First-principles data

Compound	Symmetry	Case	measured	Method	Result
monoclinic Cs₅H₄Br	C2/m	(010) face, 9.1 Å film	-	HSEsol	calculated Eg (direct) 3.142 eV
hexagonal SrHSBr	P6₃mc	-	-	DFT-HSE06	calculated Eg (direct) 5.157 eV
monoclinic NaHgSe	C2/m	(010) face, 8.0 Å film	-	DFT-HSE06	calculated Eg (direct) 2.656 eV
orthorhombic BaPb₄Se₅	Immm	(010) face, 9.3 Å film	-	DFT-HSE06	calculated Eg (direct) 1.694 eV
rhombohedral disodium hexachloropalladate	R3̄	2D sheet, 3 layers	-	r2SCAN+D3(BJ)	calculated Eg (direct) 1.877 eV
trigonal strontium zincate	P3₁21	-	SrZnO2 (Pnma): band gap = 3.95 eV (nanostructure, optical absorption edge)	HISS	calculated Eg (direct) 4.676 eV; directional harmonic mean hole mass ⟨1/mh*⟩⁻¹ 2.390 m₀
trigonal SrMg₂P₂	P3̄m1	-	-	DFT-HSE06	calculated Eg (direct) 2.990 eV
orthorhombic BaAg₂Te₂	Pnma	(010) face, 9.2 Å film	-	HISS	calculated Eg (direct) 2.134 eV
orthorhombic Na₅InO₄	Pmmn	(010) face, 3.8 Å film	-	DFT-HSE06	calculated Eg (direct) 2.009 eV
alpha-zirconium(II) iodide	P2₁/m	2D sheet, 1 layer	bulk ZrI2 (α (β-MoTe2 type), P21/m): band gap = 0.1 eV (approximate, electrical)	HSE12	calculated Eg (direct) 0.983 eV
monoclinic ZrSnO₄	C2/c	(001) face, 3.8 Å film	-	DFT-HSE06	calculated Eg (direct) 4.323 eV
orthorhombic Cd₄ZnS₅	Imm2	-	-	DFT-HSE06	calculated Eg (direct) 2.261 eV